Computed values

## Pd2Se3 in R-3m
r2SCAN+rVV10 results
lattice constant a: 3.709 angstrom
c: 23.86 angstrom
mass per unit volume: 7.883 g/cm³
avg. NN distance rNN: 2.526 angstrom

## NaCu4S4 in P-3m1
r2SCAN meta-GGA results
lattice constant a: 3.795 angstrom
c: 12.06 angstrom
mass per unit volume: 4.474 g/cm³
avg. NN distance rNN: 2.288 angstrom
measured: a = 3.83, c = 12.07 Å

## Pb2Sn2MgS5 in R3m, at 6 GPa
r2SCAN meta-GGA results
lattice constant a: 3.941 angstrom
c: 49.33 angstrom
mass per unit volume: 6.279 g/cm³
avg. NN distance rNN: 2.768 angstrom
minimum first-shell coordination distance d_min of S: 2.621 angstrom
maximum first-shell bond length around sulfur: 2.921 angstrom

## CeRh3B in Pm-3m
DFT (PBEsol) results
lattice constant a: 4.178 angstrom
mass per unit volume: 10.47 g/cm³
avg. NN distance rNN: 2.262 angstrom
measured: a = 4.188 Å (anti-perovskite, X-ray diffraction)

## Ga2Al2NP3 in P3m1, +3% uniaxial strain along [0001]
HSE06 hybrid DFT results
lattice constant a: 3.651 angstrom
c: 12.50 angstrom
mass per unit volume: 3.457 g/cm³
avg. NN distance rNN: 2.207 angstrom
minimum first-shell coordination distance d_min of P: 2.303 angstrom
maximum first-shell bond length around phosphorus: 2.415 angstrom

## SnCl2F in I4/mmm, at 4 GPa
HSE06 hybrid DFT results
lattice constant a: 7.198 angstrom
c: 8.449 angstrom
mass per unit volume: 3.166 g/cm³
avg. NN distance rNN: 2.222 angstrom
minimum first-shell coordination distance d_min of Cl: 2.390 angstrom
maximum first-shell bond length around chlorine: 2.390 angstrom

## Cd3AlGa2Bi3Te3 in Cm, Cm order with 67% unlike pairs
r2SCAN meta-GGA results
lattice constant a: 7.847 angstrom
b: 13.68 angstrom
c: 7.959 angstrom
mass per unit volume: 6.225 g/cm³
avg. NN distance rNN: 2.739 angstrom

## In2AlSb3 in C2/m
DFT (PBEsol) results
lattice constant a: 6.693 angstrom
b: 5.282 angstrom
c: 8.829 angstrom
mass per unit volume: 6.806 g/cm³
avg. NN distance rNN: 2.903 angstrom
cell angle beta (conventional cell): 103.5 °

## BaPdGa6 in P4/mmm, +1% biaxial strain in the (001) plane
r2SCAN meta-GGA results
lattice constant a: 4.520 angstrom
c: 8.017 angstrom
mass per unit volume: 6.713 g/cm³
avg. NN distance rNN: 2.709 angstrom
minimum first-shell coordination distance d_min of Ga: 2.572 angstrom
maximum first-shell bond length around gallium: 2.659 angstrom

## Sc3In3SnSe8 in R-3m
r2SCAN meta-GGA results
lattice constant a: 7.868 angstrom
c: 22.71 angstrom
mass per unit volume: 5.032 g/cm³
avg. NN distance rNN: 2.823 angstrom
minimum first-shell coordination distance d_min of In: 3.205 angstrom
maximum first-shell bond length around indium: 3.216 angstrom

## InTlF6 in R-3
DFT (PBEsol) results
lattice constant a: 5.333 angstrom
c: 14.97 angstrom
mass per unit volume: 5.853 g/cm³
avg. NN distance rNN: 2.097 angstrom

## Ca4PtAg in C2/c
r2SCAN meta-GGA results
lattice constant a: 9.427 angstrom
b: 13.66 angstrom
c: 6.702 angstrom
mass per unit volume: 4.273 g/cm³
avg. NN distance rNN: 3.000 angstrom
cell angle beta (conventional cell): 123.4 °

## V8Au in I4/mmm, -1% uniaxial strain along [001]
r2SCAN meta-GGA results
lattice constant a: 8.959 angstrom
c: 3.060 angstrom
mass per unit volume: 8.173 g/cm³
avg. NN distance rNN: 2.537 angstrom
minimum first-shell coordination distance d_min of Au: 2.688 angstrom
maximum first-shell bond length around gold: 3.060 angstrom

## SrIrNi in Imma, +0.8% uniaxial strain along [100]
r2SCAN meta-GGA results
lattice constant a: 5.289 angstrom
b: 5.358 angstrom
c: 7.552 angstrom
mass per unit volume: 10.51 g/cm³
avg. NN distance rNN: 2.806 angstrom
minimum first-shell coordination distance d_min of Ni: 2.666 angstrom

## double perovskite LiLa2NbO6, -0.5% uniaxial strain along [001]
r2SCAN meta-GGA results
lattice constant a: 5.611 angstrom
b: 5.784 angstrom
c: 9.653 angstrom
mass per unit volume: 6.126 g/cm³
avg. NN distance rNN: 2.082 angstrom
minimum first-shell coordination distance d_min of La: 2.387 angstrom
measured: LiLa2NbO6 (P21/c): a = 5.616, b = 5.767 Å (293 K, neutron powder diffraction, on the paper's own axes)

## beta-InSe in P6_3/mmc
HSE06+D3 results
lattice constant a: 4.026 angstrom
c: 17.24 angstrom
mass per unit volume: 5.319 g/cm³
avg. NN distance rNN: 2.639 angstrom
minimum first-shell coordination distance d_min of Se: 2.639 angstrom
maximum first-shell bond length around selenium: 2.639 angstrom
measured: a = 4, c = 16.62 Å (powder, X-ray diffraction), density 5.55 g/cm³ (hexagonal)